HfPd2Se2Te4 (P3m1), +1.6% biaxial strain in the (0001) plane, other dimensions held by PBE+D3(BJ) -> density of electronic states g(E) within roughly 0.2 eV on either side of the Fermi level 0.485 states/eV per atom, E_strained − E_unstrained 5.254 meV/atom, average in-plane stress (tensile positive) 2.119 GPa
4H-Ge (P63/mmc), -2% biaxial strain in the (0001) plane by PBE -> atomic volume 23.2 Å³ per atom [observed: unstrained Ge (Fd-3m): volume 22.63 Å³/atom (298 K, diffraction)]
HfTiAg (I4mm), -1% biaxial strain in the (100) plane by PBEsol -> atomic volume 18.0 Å³ per atom
Ru2CoNiSi8 (Cm), +2% uniaxial strain along [010], other dimensions held by PBEsol -> density of electronic states g(E) within roughly 0.4 eV on either side of the Fermi level 0.322 states/eV per atom, E_strained − E_unstrained 4.256 meV/atom, longitudinal stress in uniaxial tension (+) or compression (−) 4.989 GPa
KLaSTe (R3m) by PBE -> average electron effective mass 0.71 m₀
Al4AsPSb2 (Pmm2) by PBE (remark: without LO-TO splitting) -> highest phonon wavenumber at q = 0 (without LO–TO splitting) 374 cm⁻¹
InSbSe3 (R3m), +0.75% biaxial strain in the (0001) plane by HSEsol -> computed lowest direct band-gap energy E_dir 0.880 eV [observed: unstrained InSbSe3 (Pnma): band gap 0.92 eV (optical measurement)]
diamond-structure Si, at 8 GPa by PET-MAD-S 1.6 (machine-learned potential) -> atomic volume 18.7 Å³ per atom [observed: Si (Fd-3m) at ambient pressure: volume 20.02 Å³/atom (300 K, diffraction)]